Simulation summary

We ran hybrid DFT (HSE06) on wurtzite AlAs (P63mc) and found that its theoretical smallest direct gap is 2.625 eV. Experiment gives AlAs (zincblende, F-43m) a smallest direct gap of 3.0 eV.
When epsilon-FeSi (P213) is calculated with hybrid DFT (HSE06), the theoretical smallest direct gap is 1.525 eV. Measurements on FeSi (P213) find a smallest direct gap of 0.08 eV (single crystal, 4.2 K, infrared reflectivity and THz spectroscopy).
We ran hybrid DFT (HSE06) on Cd3S2Se (P3m1) and found that its theoretical smallest direct gap is 1.657 eV.
When Al2PAs (P-4m2) is calculated with hybrid DFT (HSE06), the theoretical smallest direct gap is 2.212 eV.